First-principles data

DFT (PBEsol) gives AgNa2BiBr6 (space group R3) (on the lattice of KNa2BiBr6) (remark: without LO-TO splitting) a top optical phonon of 143 cm-1. DFT (PBEsol) gives ordered In₀.₆Al₀.₄As₀.₆Sb₀.₄ (space group R3m) (-1.5% biaxial strain in the (10-10) plane) (remark: without LO-TO splitting) a top optical phonon of 361 cm-1. r2SCAN meta-GGA predicts that Ba₂HfPdO₆ (space group Fm3̄m) (remark: without LO-TO splitting) has a top optical phonon of 765 cm-1. r2SCAN meta-GGA predicts that In4Sb3P (space group Cm) (+2% uniaxial strain along [001]) (remark: doubtful: differences from other cells or methods may come from unequal k-meshes, smearings or other settings; without LO-TO splitting) has a top optical phonon of 279 cm-1. PET-OMat-S (machine-learned potential) predicts that TaPd₂ (space group Immm) (+3.6% biaxial strain in the (001) plane, other dimensions held) (remark: without LO-TO splitting) has a top optical phonon of 179 cm-1. r2SCAN+D3(BJ) predicts that Hf₃SSe₅ (space group P3m1) (at 2 GPa) (remark: without LO-TO splitting) has a top optical phonon of 315 cm-1. r2SCAN+rVV10 gives Ge₃S₅Te (space group P31m) (remark: without LO-TO splitting) a top optical phonon of 371 cm-1. r2SCAN meta-GGA predicts that α-Pt₂Si (+1.2% biaxial strain in the (100) plane) (remark: without LO-TO splitting) has a top optical phonon of 326 cm-1. r2SCAN meta-GGA gives Sr₃GeN₃ (space group R3̄) (remark: without LO-TO splitting) a top optical phonon of 591 cm-1. PET-OMat-S (machine-learned potential) gives NaCaLuH6 (space group P-6) (at 2.5 GPa) (remark: without LO-TO splitting) a top optical phonon of 1260 cm-1. SG4 predicts that Hf₂C (space group P3̄1m) (remark: without LO-TO splitting) has a top optical phonon of 583 cm-1. PET-OMat-S (machine-learned potential) gives wurtzite AlN (space group P63mc) (+1% uniaxial strain along [0001]) (remark: without LO-TO splitting) a top optical phonon of 699 cm-1. Experiment gives AlN (F-43m) a highest zone-centre phonon of 646 cm⁻¹ (film, infrared spectroscopic ellipsometry). DFT (PBEsol) gives ordered Ge₀.₅Si₀.₅TiSb (space group P4̄m2) (remark: without LO-TO splitting) a top optical phonon of 298 cm-1. DFT (PBEsol) predicts that LiInTe₂ (space group P3̄m1) (at 6 GPa) (remark: without LO-TO splitting) has a top optical phonon of 321 cm-1. r2SCAN meta-GGA gives InAl₂PBi₂ (space group P3m1) (remark: without LO-TO splitting) a top optical phonon of 324 cm-1. DFT (PBEsol) gives beta-cristobalite AlPO₄ (remark: without LO-TO splitting) a top optical phonon of 1166 cm-1.